DFT results

When SiBAsO6 in P1 is calculated with r²SCAN+rVV10, the heat of formation is -2.20 eV atom⁻¹.
We ran r²SCAN on the (411) facet of Pt8Al in I4/mmm and found that its surface energy σ is 1.85 J/m².
When the (40-1) facet of TiAl2 in C2/m is calculated with GGA-PBEsol, the surface energy σ is 1.66 J/m².
We ran r²SCAN on Hf2Au2N in P-3m1 and found that its V/N is 16.5 Å³ per atom.
When Cu2Nb7TcO20F in Cm is calculated with r²SCANh, the maximum on-site magnetic moment is 1.61 Bohr magnetons, the saturation magnetization is 0.00 T and the energy of the lowest non-ferromagnetic order relative to the ferromagnetic state is -2 meV per magnetic atom.
When lead aluminate (PbAl2O4) in Ama2 is calculated with r²SCAN, the V/N is 14.2 Å³ per atom. In experiments on PbAl2O4 (Ama2), the volume is 14.14 Å³/atom (diffraction).
We ran GGA-PBEsol on KTbGeSeS3 in P212121 and found that its V/N is 25.7 Å³ per atom.
We ran r²SCAN on zinc-blende germanium carbide in F-43m and found that its heat of formation is 0.39 eV atom⁻¹.
When HfNi15Cu14H16 in P4 is calculated with r²SCAN, the V/N is 8.1 Å³ per atom.
When silicon diselenide (SiSe2) in I-43m is calculated with r²SCAN, the heat of formation is -0.49 eV atom⁻¹. As measured, SiSe2 (Ibam) has a formation enthalpy of -180 kJ/mol, or -0.61 eV/atom (298 K, thermochemical tables).
When Cs2LiGaAs2 in Pmma is calculated with HSE06+D3, the calculated direct gap E_g^dir is 0.59 eV, the calculated band-gap energy (incl. SOC) is 0.30 eV, the ρ is 4.58 g cm⁻³ and the formation energy ΔE_cp relative to the most competing phases is 133 meV/atom.
When cubic cadmium indium sulfide is calculated with r²SCAN+rVV10, the weighted surface energy γ̄ (Wulff shape) is 0.69 J/m², the equilibrium crystal shape (ECS) flatness is 1, the elongation of the Wulff polyhedron is 1, the Wulff shape sphericity Ψ is 0.97 and the E_form (5 nm NP) is -0.697 eV atom⁻¹.
We ran r²SCAN on O as a dilute alloying solute in ZrTa2C3 in Immm and found that its heat of solution of oxygen on the carbon sublattice is -3.48 eV, its C-site substitutional solution enthalpy of O at solute saturation is 1.21 eV and its volume change per O atom substituting for C is 0.8 Å³.
When KCr3Ir2S8 in C2/m is calculated with r²SCAN (remark: the magnetic order is undecided), the magnetic moment per atom is 0.21 μB/atom.
When ZrTaC2 in Fd-3m is calculated with r²SCAN, the bulk modulus B_0 is 284 GPa.
We ran r²SCAN on the (001) facet of ScNi3 in P41212 and found that its surface energy σ is 2.11 J/m².